Simulation summary

SevenNet-0 (machine-learned potential) run on PbSc2SnO6 in R3, rhombohedral finished: volume = 13.5 Å³/atom
mBJ run on ordered Ga0.75In0.25N in Cm, monoclinic finished: calculated band gap = 2.03 eV; vs experiment: Ga0.75In0.25N (alloy, wurtzite, P63mc): band gap 2.71 eV (film, spectroscopic ellipsometry)
r2SCAN meta-GGA run on calcite-type indium borate, nitrogen at the oxygen position, N doping level: 4.17% finished: net spin moment of the cell = 1 μB
DFT (PBEsol) run on PdIn2, thin (010)-oriented layer, approximately 7 Å in thickness, {100}-oriented with respect to the parent tetragonal axes finished: work function = 4.44 eV